[MACE-MPA-0 (machine-learned potential)] Cd6TeS3Se2 [Cm]: volume = 29.2 A^3/atom
[MACE-MPA-0 (machine-learned potential)] Pt₄GeV [P6̄m2], -1.2% biaxial strain parallel to (0001): volume = 15.2 A^3/atom
[LDA] δ-tungsten mononitride: volume = 9.9 A^3/atom; vs observed: volume 10.23 Å³/atom (diffraction)
[SevenNet-0 (machine-learned potential)] RuRhAl [Pmmm]: volume = 17.2 A^3/atom